{"formula": "TiBr2", "sg": "Fm-3m", "xc": "DFT (PBEsol)", "compression modulus [GPa]": 55}
{"formula": "NiCu7", "sg": "C2/m", "xc": "DFT (PBE)", "density of states within about 0.2 eV of the Fermi energy [states/eV per atom]": 0.385}
{"formula": "ZrAs2", "sg": "Pnma", "case": "+2.25% shear strain between [100] and [010]", "xc": "DFT (PBE)", "density of states within about 0.4 eV of the Fermi energy [states/eV per atom]": 0.197, "E_strained − E_unstrained [meV/atom]": 3.114, "stress in shear [GPa]": 2.264}
{"formula": "Mg2LuLaFe2", "sg": "Pnma", "xc": "DFT (PBE)", "volume [Å^3/atom]": 21.4}
{"formula": "Y2ScGaN4", "sg": "Cm", "xc": "DFT (r2SCAN)", "average of the 6 shortest interatomic distances from the Ga site [Å]": 2.330}
{"formula": "Rb4PtPdC4", "sg": "P-3m1", "xc": "PBE0@PBE", "theoretical direct gap Eg,dir [eV]": 3.035}
{"formula": "YGa4N5", "sg": "R-3m", "xc": "PET-MAD-S 1.6 (machine-learned potential)", "elastic stiffness constant C44 [GPa]": 101.0, "Voigt-Reuss-Hill Poisson ratio ν_VRH": 0.291, "polycrystalline longitudinal elastic wave velocity vl [km s⁻¹]": 7.294, "aggregate shear-wave velocity VS [km s⁻¹]": 3.961, "Debye temperature ΘD from the average sound velocity [K]": 603.0}
{"formula": "SiSn", "sg": "P3m1", "xc": "SCAN", "volume [Å^3/atom]": 26.9}
{"formula": "Cd5S4Se", "sg": "R3m", "case": "+1.6% biaxial strain in the (10-10) plane, other dimensions held", "xc": "Stillinger-Weber (force field)", "E_strained − E_unstrained [meV/atom]": 5.796, "mean biaxial stress (tension positive) [GPa]": 2.217}
{"formula": "Sb3Se2S", "sg": "P-3m1", "xc": "DFT (PBE)", "theoretical Eg [eV]": 0.00}
{"formula": "InAl3P4", "sg": "R3m", "case": "-0.75% biaxial strain in the (10-10) plane", "xc": "GFN1-xTB (tight binding)", "E_strained − E_unstrained [meV/atom]": 1.024, "mean biaxial stress (tension positive) [GPa]": -0.976}
{"formula": "Ta3Mo2VC6", "sg": "Pm", "case": "-4.5% biaxial strain in the (100) plane", "xc": "DFT (PBE)", "distance from carbon to the furthest atom in its first coordination sphere [Å]": 2.378, "lattice strain Δd/d0 of the (100) planes [%]": 4.091}
{"formula": "1T-TiSe2", "sg": "P-3m1", "case": "+2% biaxial strain in the (0001) plane", "xc": "DFT (r2SCAN)", "density of states within about 0.2 eV of the Fermi energy [states/eV per atom]": 0.214, "average Fermi velocity [10⁵ m/s]": 2.648}
{"formula": "MoSi2C3", "sg": "P3m1", "case": "+0.5% biaxial strain in the (0001) plane", "xc": "PET-OMat-S (machine-learned potential)", "volume [Å^3/atom]": 11.3}
{"formula": "Ti2WN3", "sg": "P-3m1", "xc": "AM05", "theoretical Eg [eV]": 0.00}
{"formula": "In3AlP2As2", "sg": "Cm", "xc": "DFT (PBEsol)", "minimum distance from In to its nearest neighbors [Å]": 2.536, "distance from indium to the furthest atom in its first coordination sphere [Å]": 2.620}
{"formula": "KMgYN2", "sg": "P-4m2", "xc": "TPSS", "compression modulus [GPa]": 38}
{"formula": "WGeSi", "sg": "Cm", "case": "-1.5% uniaxial strain along [010]", "xc": "DFT (r2SCAN)", "volume [Å^3/atom]": 14.1}
{"formula": "GeBi2SeTe3", "case": "sheet", "xc": "PW91", "remark": "doubtful", "electron affinity χ [eV]": 5.15}
{"formula": "zinc-blende ZnTe", "case": "+0.5% biaxial strain in the (001) plane", "xc": "DFT (PBE)", "volume [Å^3/atom]": 29.6, "lab value": "unstrained ZnTe (F-43m): volume = 28.22 Å³/atom (diffraction)"}
{"formula": "Ga2ScAlO6", "sg": "R3", "case": "R3 order with 100% unlike pairs", "xc": "SevenNet-0 (machine-learned potential)", "volume [Å^3/atom]": 10.2}
{"formula": "TaRuRhCo", "sg": "Pmmm", "xc": "DFT (PBEsol)", "density of states within about 0.2 eV of the Fermi energy [states/eV per atom]": 0.895, "average Fermi velocity [10⁵ m/s]": 3.839, "shear modulus (VRH average) [GPa]": 149.1, "modulus of elasticity (Hill average) [GPa]": 381.6, "Voigt-Reuss-Hill Poisson ratio ν_VRH": 0.280, "polycrystalline longitudinal elastic wave velocity vl [km s⁻¹]": 5.964}
{"formula": "zinc-blende ZnS", "case": "+0.75% uniaxial strain along [111]", "xc": "MACE-MPA-0 (machine-learned potential)", "volume [Å^3/atom]": 20.3, "lab value": "unstrained ZnS (F-43m): volume = 19.09 Å³/atom (diffraction)"}
{"formula": "FeCo2", "sg": "C2/m", "xc": "MEAM (force field)", "volume [Å^3/atom]": 11.4}